Computed values

Formula & Symmetry & System & Method & Remark & Result & experiment \\
\hline
hexagonal MoWS$_{2}$Se$_{2}$ & P$\bar{6}$m2 & under uniaxial strain of +0.75% in the [1$\bar{1}$00] direction & r2SCAN+D3(BJ)-ATM & - & calculated band gap 0.85 eV & MoWS2Se2 (alloy, P63/mmc): optical gap 1.74 eV (nanostructure, UV-Vis absorbance) \\
monoclinic Si$_{2}$GeC & Cm & - & PBEsol & - & shortest distance from Ge to its first shell of neighbours 2.276 Å; longest distance from Ge to its first shell of neighbours 2.394 Å & - \\
orthorhombic arsenic & - & at a pressure of 2 GPa & PBE+D3(BJ) & - & volume 20.6 Å³ per atom & As (Cmce) at ambient pressure: volume 22.43 Å³/atom (diffraction) \\
trigonal Nb$_{4}$BCO$_{2}$ & P$\bar{3}$m1 & - & PBEsol & - & energy of formation -1.25 eV per atom & - \\
SnMoTe4 & - & sheet & PBEsol & - & density of states within about 0.2 eV of the Fermi level 0.716 states/eV per atom & - \\
orthorhombic SnCd$_{2}$S$_{2}$Te & Imm2 & in the Pb$_{2}$SnS$_{2}$Te lattice & LAK & - & calculated smallest direct gap 1.453 eV & - \\
4H-carborundum & - & +2% axial strain along [11$\bar{2}$0] at fixed cross-section & MACE-MPA-0 (machine-learned potential) & - & energy relative to the unstrained cell 5.896 meV/atom; uniaxial stress, positive in tension 8.860 GPa & - \\
WN & P63mc & - & r2SCAN & doubtful: it includes the strain energy of another functional's geometry & energy of formation -0.28 eV per atom & WN (phase not stated): formation enthalpy -24 kJ/mol, or -0.124 eV/atom \\
trigonal ZnCd$_{2}$MgS$_{4}$ & P3m1 & - & PET-OMat-S+D3(BJ) (machine-learned potential) & - & volume 23.0 Å³ per atom & - \\
ZrHfSe$_{4}$ & - & two-dimensional crystal & PBEsol & - & calculated band gap 0.32 eV & - \\
manganese diiodide & - & two-dimensional crystal & PBE & - & ionization potential 5.47 eV & - \\
wurtzite gallium(III) arsenide & - & biaxially strained by -1.2% in the (0001) plane & GFN1-xTB (tight binding) & without LO-TO splitting & top optical phonon 226 cm⁻¹ & GaAs (P63mc): highest zone-centre phonon 267 cm⁻¹ (nanostructure, Raman scattering at room temperature) \\